According to r2SCAN, rutile CoF2 ((001) in-plane biaxial strain of -1.2%) has a max. atomic spin moment m_s of 2.741 μB, a strain energy of 2.063 meV per atom and an average in-plane stress (σ_xx + σ_yy)/2 (tensile > 0) of -1.939 GPa. As measured, unstrained CoF2 (rutile, P42/mnm) has an ordered moment of 2.57 μB (powder, for Co, neutron diffraction). At the PBE+U level, Cs3NiFeO4 (Cmcm) shows an E_f of -1.4 eV/atom. According to rSCAN, fluorite-type PtAl2 has an atomic volume of 17 Å³/atom. Experiment gives it a volume of 17.20 Å³/atom (diffraction). At the PBE level, Ge5STe4 (Cm) (+2.4% biaxial strain in the (001) plane) shows an electron band mass of 0.22 m0. According to LDA, rock salt SnSe (Fm-3m) ((110) in-plane biaxial strain of -2.4%) has a strain energy of 12.00 meV per atom and an average in-plane stress (σ_xx + σ_yy)/2 (tensile > 0) of -3.041 GPa. According to PBE, SrZrCu4Si4 (P4mm) has a D(E) averaged from about 0.2 eV below to about 0.2 eV above E_F of 0.294 states/eV per atom. According to SCAN, cubic perovskite SrRuO3 (remark: not the ground state) has a net magnetic moment μ of 0.4 μB/atom. When SrRuO3 (orthorhombic perovskite, Pnma) is measured, the saturation moment per atom is 0.32 μB (single crystal, magnetization). According to GW (G0W0 from PBE), ScInN2 (P4/mmm) (ε_[110] = +0.5%, uniaxial) has a calculated E_g (direct) of 1.206 eV. According to PBE+D3(BJ), In2SbAs (P-4m2) has an atomic volume of 32 Å³/atom. At the SCAN level, ZnCdAsCl (P-6m2) shows an atomic volume of 25 Å³/atom. At the LDA level, K2TaNbO6 (R3m) (-4.5% biaxial strain in the (11-20) plane) shows a calculated E_g (direct) of 1.940 eV. At the LDA+U level, a 2D slab of MnBi2Se4 shows an electron affinity (EA) of 4.8 eV.